First-principles data

When the (100) facet of thallium niobium oxide Tl2Nb4O11 [C2/c] is calculated with r2SCAN+rVV10, the semi-local DFT electron affinity (EA) is 2.46 eV and the semilocal ionisation potential IP = E_vac − EV is 5.19 eV.
When Pb3O4 (P42/mbc) is measured, the formation enthalpy is -734.7 kJ/mol, or -1.088 eV/atom (tetragonal, 298 K). We ran HSE06 hybrid DFT on Pb3O4 [P42/mbc] and found that its E_form is -0.96 eV/atom.
We ran r2SCAN meta-GGA on the HfZrCN (110) surface [P4/mmm] and found that its surface energy σ is 1.67 J/m^2.
When Cd3ZnO4 (alloy, Fm-3m) is measured, the optical gap is 2.8 eV. When the cadmium zinc oxide Cd3ZnO4 [R-3m] is calculated with DD-RSH-CAM with spin-orbit coupling, the calculated bandgap energy is 1.82 eV.
We ran r2SCAN meta-GGA on RhCuGa2 intermetallic [Fm-3m] and found that its density is 9.45 g/cc, its decomposition energy (negative if stable) is 130 meV/atom, its atomization energy per atom is 4.07 eV/atom and its Fermi-level density of states is 0.37 per eV per atom.
When Zr2In5Te2 [I4/mmm] is calculated with r2SCAN+rVV10, the net magnetic moment μ is 0.00 Bohr magnetons per atom.
When AsTe3 [P-1] is calculated with r2SCAN+rVV10, the density is 5.44 g/cc, the decomposition energy (negative if stable) is 66 meV/atom and the atomization energy per atom is 2.58 eV/atom.
When the sodium vanadium chloride Na3VCl6 [C2] is calculated with HSE06 hybrid DFT, the calculated Eg^dir is 3.12 eV, the density is 2.15 g/cc and the decomposition energy (negative if stable) is 15 meV/atom.
When CuI (marshite, F-43m) is measured, the formation enthalpy is -67.8 kJ/mol (298 K). We ran r2SCAN meta-GGA on the copper iodide CuI [P-3m1] and found that its E_form is -0.20 eV/atom.
When CdInPS [R3m] is calculated with HSE06+D3, the calculated bandgap energy is 1.68 eV.
We ran rev-vdW-DF2 on Rb2Na4Ba6Sr3Te12 [P-3m1] and found that its density is 4.50 g/cc and its decomposition energy (negative if stable) is 46 meV/atom.
When Ba5Bi2O2 [Pnma] is calculated with r2SCAN+rVV10, the bulk elastic modulus is 37 GPa.
When Ba4O(O2)3 [P4mm] is calculated with HSE06 hybrid DFT, the net magnetic moment μ is 0.00 Bohr magnetons per atom.
When the (101) facet of lanthanum iron antimonide La3Fe2Sb6 [P21/m] is calculated with r2SCAN meta-GGA, the work function φ is 4.26 eV.
When YbHg2In intermetallic [Fm-3m] is calculated with r2SCAN+rVV10, the density is 12.44 g/cc, the decomposition energy (negative if stable) is -8 meV/atom, the atomization energy per atom is 2.09 eV/atom and the Fermi-level density of states is 0.45 per eV per atom.
We ran r2SCAN meta-GGA on Ti2V5W2Cd5 intermetallic [P4/mmm] and found that its E_form is -0.01 eV/atom.
We ran r2SCAN meta-GGA on the (111) facet of thallium lanthanum oxide TlLa3O6 [Ia-3] and found that its ionization potential is 5.06 eV.
When the yttrium protactinium oxide YPaO4 [I41/amd] (ion: O, by: vacancy, directions: 3) is calculated with r2SCAN (on a learned potential's structures, which DFT didn't relax again where its forces were small, with any size correction from that potential's own relaxations) (remark: here with no correction for the supercell's size), the migration barrier Em for 3D O diffusion by the vacancy mechanism is 0.45 eV.
When the (001) surface of MgGeSb2 [I-42d] is calculated with r2SCAN+rVV10 (remark: may be polar), the surface energy σ is 0.68 J/m^2.
We ran r2SCAN meta-GGA on IrInSi3P4 [P1] and found that its shear modulus is 80 GPa and its modulus of elasticity in tension is 195 GPa.
When Sr2Ni2GeP [Aem2] is calculated with r2SCAN meta-GGA, the V/N is 21.6 Å³/atom.
When G-phase V6Ni16Si7 (elements: metals) is calculated with r2SCAN meta-GGA, the E_form of the lowest-energy stoichiometric antisite pair is 1.54 eV.
When the hafnium tantalum oxide HfTa2O7 [Pnna] is calculated with r2SCAN meta-GGA, the density is 8.87 g/cc, the decomposition energy (negative if stable) is 33 meV/atom and the atomization energy per atom is 7.49 eV/atom.
When the calcium molybdenum oxide Ca3MoO6 [P21/c] is calculated with r2SCAN+rVV10, the V/N is 12.7 Å³/atom.